First-principles data

compound, symmetry, case, method, remark, result, expt.
NbReS4, P-6m2, at 6 GPa, DFT-LDA, -, mean density of states in a window of roughly ±0.2 eV centred on EF 0.704 states/eV per atom, -
Pb2HfNbO6, P4/mmm, -, MACE-MPA-0 (machine-learned potential), -, volume per atom 14.1 Å³ per atom, -
HfVMn, No. 74, "ε_[001] = -1%, uniaxial", GGA-PBE, -, a 5.050 Å; unit cell dimension b 5.157 Å; length of lattice vector c 6.984 Å; ρ 10.38 g/cc; mean NN distance 2.636 Å; shortest Hf–neighbor distance in the first coordination shell 2.885 Å, -
ZrS2, No. 137, -, HSE, -, calculated Eg (direct) 1.707 eV, -
Nd3Ni4Ge2Si2, No. 71, -, GGA-PBE, -, heat of formation -0.63 eV per atom, -
Hf2TaC3, No. 164, -, PET-OMAD-S (machine-learned potential), -, heat of formation -0.95 eV per atom, -
ScSbSeTe2, -, two-dimensional (2D) nanosheet, GGA-PBE, doubtful, IP 5.79 eV, -
MgNbSc2, No. 25, at 8 GPa, GGA-PBEsol, -, a 2.935 Å; unit cell dimension b 4.745 Å; length of lattice vector c 5.464 Å; ρ 4.521 g/cc; mean NN distance 2.923 Å; average nearest-neighbor distance at the 12-coordinate Nb site 2.989 Å, -
Ag5CuIn2, No. 6, -, PET-MAD-S 1.6 (machine-learned potential), -, heat of formation -0.01 eV per atom, -
Au3CuSn4, No. 10, -, LAK, doubtful: it includes the strain energy of another functional's geometry, heat of formation 0.07 eV per atom, -
NaSbSTe, Pmm2, at 6 GPa, GGA-PBE, -, a 4.152 Å; unit cell dimension b 5.567 Å; length of lattice vector c 12.34 Å; ρ 5.316 g/cc; mean NN distance 2.753 Å; shortest Na–neighbor distance in the first coordination shell 2.679 Å, -
cubic SrTiO3, -, -, GGA-PBEsol, -, calculated Eg (direct) 2.188 eV, "smallest direct gap = 3.75 eV (perovskite, ellipsometry)"
ZnCuSn2O6, No. 8, -, MACE-MPA-0+D3(BJ) (machine-learned potential), doubtful: it relaxed to a cell whose proportions differ from the given one's by over 8%; without LO-TO splitting, highest Γ-point phonon frequency 615 cm^-1, -
Ru7Co, Pmmm, +2.4% biaxial strain in the (001) plane, GGA-PBEsol, -, magnetization M 0.19 Bohr magnetons per atom, -
Ni2Pb3O8, No. 5, -, r²SCAN, -, magnetization M 0.00 Bohr magnetons per atom, -
AlSe, -, "sheet, +1.5% uniaxial strain along a shortest lattice vector, other dimensions held", GLLB-SC, -, conduction-band effective mass 0.36 m_e, -
PtPb, No. 194, -, MACE-MPA-0 (machine-learned potential), -, "C44 28.66 GPa; ν_VRH 0.352; longitudinal sound speed in the polycrystalline material 2.833 km s⁻¹; speed of sound (shear waves, polycrystal) 1.354 km s⁻¹; θD from the mean sound velocity 159.3 K", -
SnGe7, P-43m, on the lattice of SnSi7, GGA-PBE, -, mean NN distance 2.416 Å; average nearest-neighbor distance at the 4-coordinate Ge site 2.419 Å, -
HfNbSi2, No. 71, -, GGA-PBEsol, -, mean density of states in a window of roughly ±0.2 eV centred on EF 0.401 states/eV per atom; average vF 6.305 10⁵ m/s, -
IrCu, No. 123, -, MACE-MPA-0 (machine-learned potential), -, heat of formation 0.26 eV per atom, -
CuAu-I GaAlAs2, -, "ε_[001] = -1%, uniaxial", PET-OMat-S (machine-learned potential), -, volume per atom 23.6 Å³ per atom, -
CoP, Fm-3m, -, DFT-LDA, -, heat of formation -0.18 eV per atom, "CoP (MnP type, Pnma): formation enthalpy = -125.5 kJ/mol (from red phosphorus)"
NbSSe, -, "two-dimensional (2D) nanosheet, in-plane strain: +0.75%, biaxial", PET-OMAD-S (machine-learned potential), -, wavenumber of the lowest-lying optical phonon at the Brillouin zone centre (negative if imaginary) 157.5 cm^-1, -
CuCd2GaS4, No. 121, biaxially strained by -1.2% in the (100) plane, GGA-PBE, -, elastic strain energy 1.391 meV atom⁻¹; mean biaxial stress (tension positive) -0.834 GPa, -